DFT results

When fluorite-type CoSi2 (Fm-3m) (+1% uniaxial strain along [111]) is calculated with LDA, the cell volume per atom is 12.4 Å³/atom. Experiment gives unstrained CoSi2 (Fm-3m) a volume of 12.87 Å³/atom (diffraction).